InAl3P2As2 (Pmm2), on the lattice of GaAl3P2As2
functional: GW (G0W0@r²SCAN)
calculated smallest valence-to-conduction band gap at the same k-point: 2.039 eV

K2ScSbTe4 (P2/m)
functional: SevenNet-0+D3(BJ) (machine-learned potential)
bulk modulus B: 31 GPa

Ni2Sn (P4/nmm)
functional: GGA-PBEsol
lowest q = 0 optical phonon frequency ν_opt (minus sign if imaginary): 98.59 1/cm
phonon-limited basal-plane resistivity at room temperature: 8.758 μΩ·cm
phonon-limited resistivity along the c axis at room temperature: 8.392 μΩ·cm
electron-phonon coupling strength λ: 0.168
electron mean free path λ (300 K): 14.06 nm

Ca2Ag3La (P4/mmm)
functional: SevenNet-0 (machine-learned potential)
mean atomic volume: 27 Å^3/atom

CoAgNi4Ga2 (I4/mmm)
functional: r²SCAN
formation energy: -0.1 eV per atom

Fr2NaGaCl6 (Fm-3m)
functional: GGA-PBEsol
formation energy: -1.7 eV per atom

trigonal BaSi2 (P-3m1), (10-10) plane strained biaxially by -0.75%
functional: SOGGA
DOS near E_F (about ±0.2 eV): 0.396 states/eV per atom
average band velocity magnitude at E_F: 5.879 10⁵ m/s
energy relative to the unstrained structure: 1.095 meV/atom
direction-averaged in-plane stress σ_ip (positive for tension): -0.902 GPa

Rb3AuCl2 (Immm)
functional: PET-OMAD-S (machine-learned potential)
mean atomic volume: 37 Å^3/atom

Cd3HgS2Te2 (P3m1), [0001] axis strained by +2%, remaining dimensions unchanged
functional: GGA-PBEsol
remark: without LO-TO splitting
highest-frequency Γ mode without LO–TO splitting: 265 1/cm

Mg2GeSiN4 (I-4)
functional: GAM
formation energy: -0.5 eV per atom

SnGeS4 (P-42c), in the unit cell of SnGeSe4
functional: HSE
calculated E_gap: 2.3 eV

BaSr2CaSe4 (P2/m)
functional: AM05
formation energy: -2.0 eV per atom

LiIn3P2Se2 (P-4m2)
functional: LDA
mean atomic volume: 25 Å^3/atom

SrPbCu2O2Te2 (P3m1)
functional: HSE
DOS near E_F (about ±0.2 eV): 0.360 states/eV per atom

HgPbF6 (R-3)
functional: r²SCAN
remark: without LO-TO splitting
highest-frequency Γ mode without LO–TO splitting: 520 1/cm

Ba2Ni2SnSbGe4 (Amm2)
functional: PET-OMat-S (machine-learned potential)
mean atomic volume: 23 Å^3/atom

CsRbCa2Bi2 (P4mm)
functional: BLYP
bulk modulus B: 14 GPa

In3Al3P5As (P3m1)
functional: GGA-PBEsol
bulk modulus B: 73 GPa

SbNTe (P21/c), (001) plane strained biaxially by +2%
functional: rVV10
longest Te bond length in the first coordination shell: 2.949 Å
relative change in the (001) interplanar spacing: -1.168 %

rutile SnO2
functional: PET-OMat-S (machine-learned potential)
mean atomic volume: 13 Å^3/atom
experiment: volume 11.92 Å³/atom (diffraction)

Co3Zn (P4/mmm)
functional: MACE-MPA-0 (machine-learned potential)
Hill shear modulus: 84.17 GPa
E_VRH: 216.8 GPa
C11: 277.2 GPa
C12: 71.15 GPa
C13: 149.2 GPa
C33: 247.5 GPa

Sr2Al2Si2PN5 (P1)
functional: GGA-PBEsol
bulk modulus B: 136 GPa

NbAs2 (C2/m), (100) plane strained biaxially by -1.5%
functional: PET-OMat-S (machine-learned potential)
lowest q = 0 optical phonon frequency ν_opt (minus sign if imaginary): 119.0 1/cm

Mg5SSe4 (R3m)
functional: r²SCAN-L
calculated smallest valence-to-conduction band gap at the same k-point: 3.155 eV

Sr2CuAgP2 (P-6m2)
functional: r²SCAN-L
formation energy: -0.8 eV per atom

La2LuAlS6 (R3)
functional: GGA-PBEsol
lowest q = 0 optical phonon frequency ν_opt (minus sign if imaginary): 70.64 1/cm
average high-frequency dielectric constant: 7.568
static refractive index n(0) averaged over directions: 2.751
optical birefringence (extraordinary minus ordinary): -0.062

LiNO2 (Amm2)
functional: GGA-PBEsol
formation energy: -0.9 eV per atom
experiment: LiNO2 (phase not stated): formation enthalpy -372.4 kJ/mol (298 K)

YScSe2 (P4/mmm)
functional: MS-B86bl
formation energy: -1.6 eV per atom

Ga8TeSe7 (P3m1), +0.75% uniaxial strain along [11-20]
functional: r²SCAN+D3(BJ)
lowest q = 0 optical phonon frequency ν_opt (minus sign if imaginary): 11.81 1/cm

PbNb2O6 (C2/m)
functional: GGA-PBEsol
bulk modulus B: 96 GPa

LaMnCoGe2 (I-4m2)
functional: LDA
DOS near E_F (about ±0.4 eV): 1.000 states/eV per atom
spin polarization near the Fermi level: -7.21 %
highest spin moment of any atom: 2.534 Bohr magnetons

Hf2V2CN3 (Cmmm)
functional: HSE
remark: without LO-TO splitting
highest-frequency Γ mode without LO–TO splitting: 763 1/cm